DFT results

PtAsP (P2₁3) was studied in HSE06, where its calculated least direct gap equals 1.79 eV and its calculated band gap with spin-orbit coupling equals 1.11 eV.
ScGaTi2TaSbO12 (Cm) was studied in HSE06, where its calculated band gap equals 3.9 eV.
TlPbZrNbO₆ (R3m) (element: Zr) was studied in harmonic phonons in HSE06 (as a correction to r2SCAN's), where its lowest optical phonon at Γ (negative if imaginary) by HSE06 equals 61 cm⁻¹, its highest phonon at Γ without the LO shift by HSE06 equals 842 cm⁻¹, its lowest phonon among the waves that double the cell (negative if imaginary) by HSE06 equals 34 cm⁻¹, its most imaginary phonon (negative, or 0 if there is none) by HSE06 equals 0 cm⁻¹, its top of the phonon spectrum by HSE06 equals 848 cm⁻¹ and its mean phonon frequency by HSE06 equals 287 cm⁻¹.
Within Boltzmann equation in PET-MAD, on a structure that the potential relaxed and DFT didn't, Ag₂ZnSiTe₄ (I-4) (temperature: 300) is found to have a mean lattice thermal conductivity at 300 K by the Boltzmann equation in a learned potential of 1.72 W/(m K), a lattice thermal conductivity in its best direction at 300 K by the Boltzmann equation in a learned potential of 1.74 W/(m K), a lattice thermal conductivity in its worst direction at 300 K by the Boltzmann equation in a learned potential of 1.67 W/(m K), a ratio of the best direction's lattice thermal conductivity to the worst's at 300 K by the Boltzmann equation in a learned potential of 1.04, a mean lattice thermal conductivity with one isotope of each element at 300 K by the Boltzmann equation in a learned potential of 1.73 W/(m K) and a mean width of the phonons, as a share of their frequency, at 300 K by the Boltzmann equation in a learned potential of 3.01 %.
Within r2SCAN, with independent particles, Ba₂Ta₅Nb₁₀O₃₂ (P1) (gap: HSE06, wavelength: 248, period: 100, width: 30, height: 150) is found to have a film's refractive index n at 248 nm of 2.89 and a film's extinction coefficient k at 248 nm of 1.39.
YAlTeO₆ (P312) was studied in a learned potential, quasi-harmonic to first order, on a structure that the potential relaxed and DFT didn't, where its thermal expansion along c at 300 K by a learned potential equals 4.4 10⁻⁶/K.
Within r2SCAN+rVV10, a (001)-oriented LaAsSe surface (Pnma) is found to have a surface energy of 0.6 J/m2.
a (110)-oriented chalcopyrite-type ZnSnP₂ surface was studied in r²SCAN, where its ionization energy equals 5.4 eV. Experiment gives ZnSnP2 (I-42d) an ionisation energy of 5.2 eV.
Rb₂BaFeCrO₈ (R3m) was studied in r2SCAN+U, where its energy of formation equals -1.9 eV/atom.
Within r²SCAN, SrCdZnSb₂ (P3m1) is found to have an energy of formation of -0.6 eV/atom.
ZrNb₂WO₄(AsO₄)₄ (P4) was studied in r2SCAN+rVV10, where its net moment equals 0.0 μB/atom.
Na₂CuAsS₄ (Pc) was studied in r2SCAN+rVV10, where its volume equals 22 Å³/atom.
Within r²SCAN, antifluorite Mg₂Si is found to have a volume of 21 Å³/atom. In the lab, Mg2Si (Fm-3m) shows a volume of 21.22 Å³/atom (diffraction).
Within r²SCAN, CaSnO3 (Pnma) is found to have a density of 5.55 g/cm³, an energy above competing phases of -24 meV/atom and a cohesive energy of 5.27 eV/atom. Measurements on CaSnO3 (Pnma) find a density of 5.572 g/cm³ (perovskite type, X-ray cell volume).
Cs₂NiAs₂ (Cmcm) was studied in r²SCAN, where its density equals 4.87 g/cm³ and its cohesive energy equals 2.90 eV/atom.
PdSiSe (Pca2₁) was studied in r2SCAN+rVV10, where its energy of formation equals -0.5 eV/atom.
Within r²SCAN, a (21-31)-oriented TlBa₂NbO₆ surface (R-3) is found to have a surface energy of 1.1 J/m2.
Within PBEsol, PdTe2 (Pnma) is found to have a density of 8.24 g/cm³, an energy above competing phases of 23 meV/atom and a states at Fermi level of 0.44 per eV per atom. Measurements on PdTe2 (Cd(OH)2 (C6) type, P-3m1) find a density of 8.3 g/cm³ (single crystal, X-ray density).
Within r²SCAN, antiperovskite Ca₃BiN is found to have a lattice thermal conductivity in its best direction at 300 K by the Boltzmann equation in r2SCAN of 5.12 W/(m K).
Within r²SCAN, Sc₃TaN₄ (P6₃/mmc) is found to have a volume of 11 Å³/atom.
Within r2SCAN+U, montroydite (HgO) is found to have a density of 10.74 g/cm³. Experiment gives HgO (Pnma) a density of 11.209 g/cm³ (montroydite, calculated from X-ray cell).
Ta₂Nb₄C₅N (C2/m) was studied in r²SCAN, where its bulk modulus equals 316 GPa.
a (001)-oriented SiAs₁₂O₂₀ surface (I-4) was studied in r²SCAN, where its surface energy equals 0.3 J/m2.
Within r²SCAN, La₃Au₃As₄ (I-43d) is found to have a net moment of 0.0 μB/atom.